DFT results

When FeHf$_{2}$N (No. 194) is calculated with LDA (VWN), the magnetization M is 0.19 Bohr magnetons per atom.
When Pd$_{6}$FeMg (No. 123) is calculated with LDA, the calculated electronic band gap is 0.00 eV.
We ran PET-OMat-S (machine-learned potential) on GaZnMg (No. 107) (remark: doubtful: it relaxed to a cell whose proportions differ from the given one's by over 8%) and found that its formation energy per atom is -0.04 eV atom⁻¹.
We ran r2SCAN on ZnPb$_{2}$SSe$_{2}$ (No. 107) and found that its formation energy per atom is -0.58 eV atom⁻¹.
When AmI$_{3}$ (No. 176) is calculated with r2SCAN, the formation energy per atom is -1.50 eV atom⁻¹.
We ran HSE06 on Zn$_{7}$Rh (No. 225) (remark: doubtful: it includes the strain energy of another functional's geometry) and found that its formation energy per atom is -0.19 eV atom⁻¹.
When NiCo$_{7}$Pt$_{2}$ (No. 156) (P = 20 GPa) is calculated with PBEsol+DMFT, the highest long-lived on-site d-electron moment in the paramagnetic (PM) phase is 0.871 Bohr magnetons, the highest instantaneous on-site magnetic moment of the d electrons is 1.639 Bohr magnetons and the quasiparticle mass renormalisation is 2.120.
We ran r²SCAN+rVV10 on AgNiSr$_{2}$ (No. 194) and found that its average volume per atom is 32.3 A^3/atom.
We ran r2SCAN on EuLi<sub>4</sub>P<sub>3</sub> (P4/mmm, #123) and found that its elastic stiffness constant C$_{13}$ is 20.66 GPa, its elastic stiffness constant C$_{33}$ is 75.52 GPa, its elastic stiffness constant C$_{44}$ is 43.87 GPa, its maximum local spin moment is 6.726 Bohr magnetons, its Poisson's ratio ν$_{H}$ in the Hill approximation is 0.171 and its polycrystalline longitudinal elastic wave velocity v$_{l}$ is 5.435 km/s.
When Na2HfF6 (Immm) is calculated with r²SCAN-L, the formation energy per atom is -3.51 eV atom⁻¹.
When C$_{10}$H$_{7}$N$_{3}$ (No. 2) is calculated with PET-MAD-S 1.6+D3(BJ) (machine-learned potential), the average volume per atom is 10.3 A^3/atom. Experiment gives it a volume of 10.56 Å³/atom (293 K, diffraction).
When wurtzite MgTe is calculated with WC, the average volume per atom is 33.3 A^3/atom. In the lab, MgTe (P63mc) shows a volume of 33.00 Å³/atom (diffraction).
We ran r2SCAN on ordered Sb$_{2}$S$_{0.5}$Se$_{2.5}$ (No. 12) ((001)-plane biaxial strain: -1.2%) and found that its electronic DOS in a window of about ±0.2 eV centered on the Fermi energy is 0.122 states/eV per atom, its E(ε) − E(0) is 1.117 meV atom⁻¹ and its mean in-plane stress σ$_{∥}$ (positive = tensile) is -0.474 GPa.
When C$_{30}$H$_{18}$ (No. 15) (P = 2 GPa) is calculated with HSE06+D3, the maximum distance from H to its first-shell neighbors is 1.083 Å and the volume strain ε$_{V}$ is -11.43 %.
When NiCoCr$_{6}$Nb$_{2}$Zr$_{2}$ (No. 10) is calculated with MACE-MPA-0 (machine-learned potential), the lowest Γ-point phonon frequency excluding acoustic modes (imaginary reported as negative) is 83.09 1/cm.
We ran r2SCAN on Si$_{5}$S$_{6}$ (No. 12) (+0.8% axial strain in the [100] direction) and found that its electronic DOS in a window of about ±0.4 eV centered on the Fermi energy is 0.281 states/eV per atom, its E(ε) − E(0) is 0.071 meV atom⁻¹ and its longitudinal stress in uniaxial tension (+) or compression (−) is 0.303 GPa.